crystal  space group  system  lab value  theory  remark  result
W2Nb2Ge3Si5  P4mm  -  -  SevenNet-l3i5 (machine-learned potential)  -  elastic constant C44 96.23 GPa; Poisson's ratio (Hill average) 0.307; longitudinal speed of sound in a polycrystal 6.082 km/s; transverse speed of sound in a polycrystal 3.211 km/s; elastic Debye temperature 436.1 K
wurtzite-derived Zn2PN3  -  -  -  r2SCAN+D4  -  volume 10.3 Å³ per atom
Na2SiGeH6  Pm  -  -  PBEsol+D3  doubtful  mean electron mass 0.44 electron masses
Ca4Cd2SbAsBi2  Cm  -  -  DFT-LDA  -  calculated band gap 0.18 eV
TiRuAu2  P4/mmm  -  -  LDA (VWN)  -  density of states within about 0.2 eV of the Fermi level 0.432 states/eV per atom; mean Fermi velocity 2.221 10⁵ m/s
ordered Hf0.5Zr1.5Au  P4mm  -  -  r2SCAN meta-GGA  without LO-TO splitting  top optical phonon 209 cm⁻¹
ilmenite-type MgSnO3  -  -  MgSnO3 (phase not stated): static permittivity 33 (ceramic, 293 K, at 1 MHz)  DFT (PBEsol)  -  static permittivity 10.7
ZnSc2Hf  P4/mmm  -  -  DFT (PBEsol)  -  density of states within about 0.2 eV of the Fermi level 1.033 states/eV per atom; mean Fermi velocity 2.259 10⁵ m/s; shear modulus (Hill average) 43.23 GPa; Young's modulus (Hill average) 109.9 GPa; elastic constant C11 128.3 GPa; elastic constant C12 48.80 GPa
Pb3GeO8  R-3  -  -  MVS  doubtful: the gap is so narrow that the bands may be inverted  mean electron mass 0.13 electron masses
CaSnSeTe  Pmm2  -  -  PBEsol on HSE06 bands + SOC  -  electron mobility at 300 K (mean over directions) 225.9 cm²/(V s); hole mobility at 300 K (mean over directions) 614.0 cm²/(V s)
SeO2  C2/c  -  -  DD-RSH-CAM  -  calculated band gap 4.66 eV
KCsMg2As2  P4mm  -  -  PBEsol+D3  -  volume 28.0 Å³ per atom
Ba6ZrSe6S2  I4/mmm  -  -  vdW-DF3-opt1  -  calculated band gap 1.84 eV
t-Se  -  biaxial ε∥ = +4.5%, (0001) plane  -  r2SCAN+rVV10  -  energy relative to the unstrained cell 5.448 meV/atom; mean in-plane stress, positive in tension 0.757 GPa
La2CoRh2Ni  C2/m  uniaxial ε_[010] = +1.6%, ε⊥ = 0  -  DFT (PBEsol)  -  calculated band gap 0.00 eV
PtGe2  Fm-3m  at the lattice parameters of PtSn2  -  r2SCAN meta-GGA  without LO-TO splitting  top optical phonon 78 cm⁻¹
MgHgZn3Se5  R3m  -  -  MACE-MPA-0 (machine-learned potential)  -  elastic constant C44 16.41 GPa; Poisson's ratio (Hill average) 0.327; longitudinal speed of sound in a polycrystal 3.800 km/s; transverse speed of sound in a polycrystal 1.926 km/s; elastic Debye temperature 217.5 K
Zr2WIn  P4/mmm  -  -  DFT (PBEsol)  -  resistivity times mean free path, ρλ (mean over directions) 14.46 10⁻¹⁶ Ω m²; resistivity times mean free path, ρλ (in the basal plane) 12.66 10⁻¹⁶ Ω m²; resistivity times mean free path, ρλ (along c) 20.20 10⁻¹⁶ Ω m²; Poisson's ratio (Hill average) 0.323; longitudinal speed of sound in a polycrystal 4.489 km/s; transverse speed of sound in a polycrystal 2.297 km/s
SrIn2O4  Pnma  +1.6% equibiaxial strain in (001), other strain components zero  -  PET-MAD-S 1.6+D3(BJ) (machine-learned potential)  -  energy relative to the unstrained cell 6.753 meV/atom; mean in-plane stress, positive in tension 4.949 GPa
Cs3Au2I  Immm  -  -  DFT-LDA  without LO-TO splitting  top optical phonon 110 cm⁻¹
CuMg2AlS4  I-42m  -  -  r2SCAN meta-GGA  -  highest zone-centre vibration of the computed cell 424.9 cm⁻¹
RuGe2  C2/m  uniaxial ε_[100] = +1%, ε⊥ = 0  -  HSE06 hybrid DFT  doubtful  calculated smallest direct gap 0.563 eV
HgF  I4/mmm  under 4 GPa pressure  HgF (I4/mmm) at ambient pressure: volume 18.25 Å³/atom (diffraction)  rVV10  -  volume 17.5 Å³ per atom
BaSrCaFeS6  F-43m  -  -  r2SCAN meta-GGA  -  volume 23.6 Å³ per atom
Ni3RhAl6  Amm2  -  -  MACE-MPA-0 (machine-learned potential)  -  energy of formation -0.59 eV per atom
RbCuS  Cmcm  -  -  r2SCAN+D4  -  lowest optical phonon at the zone centre (negative if imaginary) 44.31 cm⁻¹; mean electronic relative permittivity 3.512; long-wavelength refractive index (mean over directions) 1.874
CsRbK2O4  C2  -  -  DFT (PBEsol)  doubtful  hole mass (harmonic mean over directions) 6.668 m_e
CoNi3  R-3m  biaxial ε∥ = +0.8%, (0001) plane  unstrained Co0.25Ni0.75 (alloy, fcc, Fm-3m): saturation moment per atom 0.876 μB (298 K)  HISS  -  net moment 1.20 μB per atom
Au2HgSiS4  I-42m  -  -  r2SCAN meta-GGA  -  volume 22.0 Å³ per atom
AgZn2AlO4  I-42m  -  -  PBEsol+SOC  -  calculated band gap 0.19 eV
Hf2RuPd  P4/mmm  -  -  DFT (PBEsol)  -  bulk modulus 186 GPa
SrPdH2  R-3m  -  -  vdW-DF-cx  -  elastic constant C13 30.25 GPa; elastic constant C33 52.64 GPa; elastic constant C44 9.46 GPa; Poisson's ratio (Hill average) 0.354; longitudinal speed of sound in a polycrystal 3.474 km/s; transverse speed of sound in a polycrystal 1.649 km/s